Simulation summary

1. Li2CaGeO4 (Pmn21): DFT-r2SCAN cell volume per atom 11.3 Å³ per atom; vs observed: Li2CaGeO4 (I-42m): volume 10.89 Å³/atom (diffraction)
2. CsNbB2O6 (Cm, no. 8): DFT-r2SCAN electronic part of the relative permittivity (εel) 3.22, lowest optical phonon frequency 55 cm^-1, wavenumber of the highest vibrational mode at the Brillouin zone center with TO–LO splitting 1494 cm^-1, total hyperbolic bandwidth 709 cm^-1, lowest polar phonon frequency 55 cm^-1
3. silver plumbite (Ag2PbO2) (C2/c, no. 15): HSE06 with spin-orbit coupling CBM spin splitting (HSE06) 0.000 meV, HSE06 band-gap energy (SOC included) 2.17 eV, valence-band-edge spin splitting calculated with HSE06 0.000 meV, αR (CBM, HSE06) 0.00 eV Å, Rashba spin-orbit coupling parameter at the top of the valence band in HSE06 0.00 eV Å, difference between the minimum direct gap and the fundamental gap (HSE06+SOC) 0.39 eV
4. lead indium tantalate (Pb2InTaO6) (R3, no. 146), temperature: 300, bands: hse06, carriers: holes, doping: 19: strained cells' levels (r2SCAN, without spin-orbit coupling) hole deformation potential Ξh 1.9 eV
5. NaBiSn2Te4 (Cmmm, no. 65): r2SCAN+rVV10 D_calc 6.38 g/cm3, ΔE vs. competing phases 5 meV atom⁻¹, cohesive energy per atom 3.04 eV per atom, Fermi-level density of states 0.00 per eV per atom
6. Sb2O2IBr (Cm): DFT-HSE06 calculated direct band gap 3.19 eV
7. YRu2Si2 (I4/mmm, no. 139), (001) facet: RPBE RPBE ΔE_ads(*H) -0.12 eV
8. RhHg4 (Im-3m, no. 229): DFT-PBEsol D_calc 12.61 g/cm3, Fermi-level density of states 0.48 per eV per atom
9. tellurite (tellurium(IV) oxide): an optimally tuned hybrid (PBE-based, with a spin-orbit correction) calculated band gap indirectness (E_dir − Eg) from the optimally tuned hybrid 0.00 eV
10. portlandite calcium dihydroxide: r2SCAN+rVV10 cell volume per atom 10.5 Å³ per atom; vs observed: volume 11.04 Å³/atom (diffraction)
11. Zr2CdC (P6_3/mmc, no. 194): DFT-r2SCAN formation energy per atom -0.63 eV per atom
12. LuCCl (C2/m, no. 12): r2SCAN+rVV10 formation energy per atom -1.48 eV per atom
13. RbBaLaTi3O9 (Cm, no. 8): DFT-r2SCAN calculated Eg 2.01 eV
14. Te3S (P3_121, no. 152): r2SCAN, averaged at 300 K ⟨mh*⟩ 0.41 m_e
15. thallium aluminum molybdate (TlAlMo2O8) (P-3m1, no. 164): DFT-r2SCAN ε∞ (r2SCAN) 3.33
16. Ag2ZnI4 (Pmn21): DFT-r2SCAN cell volume per atom 36.6 Å³ per atom
17. LiCu2S2 (I-42d, no. 122): DFT-r2SCAN cell volume per atom 15.4 Å³ per atom
18. ordered Cs0.5Li0.5Br0.5Cl0.5 (P4/nmm, no. 129): r2SCAN+rVV10 calculated Eg 5.60 eV
19. NbVS4Br4 (C2, no. 5): derived from perturbation theory for the dielectric response (r2SCAN) Δn (in-plane) 0.126
20. ordered Rb0.5Na0.5SnF3 (R-3, no. 148): DFT-HSE06 calculated Eg 4.02 eV
21. ThBN (Cmcm): DFT-r2SCAN 300 K resistivity of 8-nm-wide square nanowires calculated with the r²SCAN functional 15.7 μΩ·cm
22. NaCaTaS4 (Pnma, no. 62): r2SCAN+rVV10 calculated Kane energy at the minimum direct band gap 0.04 eV
23. Li2PdGa (F-43m, no. 216): DFT-PBEsol formation energy per atom -0.54 eV per atom
24. Li2WO4·H2O (P2_1, no. 4): DFT-PBEsol largest squared coupling factor of the thickness-shear mode 12.5 %, largest thin-film transverse piezoelectric coefficient e31,f 0.37 C/m2, highest thin-film figure of merit for energy harvesting (e31,f²/ε) 2.7 GPa